First-principles data

With PBEsol, we obtain for NbMoN2 (R-3m) (at 12 GPa) a volume of 10 Å³ per atom.
Calculations on orthorhombic AgGaTe2 (silver gallium telluride) (No. 38) with PBEsol yield a volume of 30 Å³ per atom. When AgGaTe2 (I-42d) is measured, the volume is 29.51 Å³/atom (diffraction).
With r²SCAN+SOC, we obtain for cubic BaCaTaNbO6 (No. 216) a volume of 13 Å³ per atom.
Calculations on Cs3BiO4 (Imm2) with BEEF-vdW yield a volume of 30 Å³ per atom.
With PET-OMAD-S (machine-learned potential), we obtain for monoclinic GaAsAl4N2P4 (No. 8) a volume of 17 Å³ per atom.
With MACE-MPA-0 (machine-learned potential), we obtain for orthorhombic AgGaSe2 (silver gallium selenide) (No. 72) (remark: doubtful: it relaxed to a cell whose proportions differ from the given one's by over 8%) a volume of 27 Å³ per atom. In the lab, AgGaSe2 (I-42d) shows a volume of 24.42 Å³/atom (diffraction).
Calculations on Sr2CaIn2As4 (C2/m) with PBEsol yield a volume of 26 Å³ per atom.
Calculations on monoclinic SiBr4 (silicon tetrabromide) (No. 15) (P = 8 GPa) with MACE-MPA-0+D3(BJ) (machine-learned potential) yield a volume of 26 Å³ per atom. Experiment gives SiBr4 (P21/c) at ambient pressure a volume of 33.91 Å³/atom (147 K, diffraction).
Calculations on monoclinic Zn4SiGe3O12 (No. 8) ((010) biaxial strain, ε = +1%) with PBEsol yield a volume of 13 Å³ per atom.
Calculations on tetragonal rubidium potassium titanium chloride (RbKTiCl6) (No. 82) with PBEsol yield a volume of 26 Å³ per atom.
Calculations on rhombohedral tungsten molybdenum oxide (WMoO6) (No. 160) ((0001) biaxial strain, ε = -1.5%) with r2SCAN yield a volume of 14 Å³ per atom.
Calculations on SrPbHf2O6 (Imm2) with r2SCAN yield a volume of 14 Å³ per atom.